Benchmark for DyAg2In (Fm-3m)

Lattice constant a. Calculations give 6.902 Å with PBEsol. Measurements give 6.87 Å (diffraction) and 6.91 Å (diffraction).

Volume. Calculations give 20.21 Å³/atom with PBEsol, 21.34 Å³/atom with PET-OMat-S (machine-learned potential), 21.42 Å³/atom with PBE, 20.83 Å³/atom with r²SCAN and 21.37 Å³/atom with rMS-RPBEl. In the lab it is 20.62 Å³/atom (diffraction) and 20.27 Å³/atom (diffraction).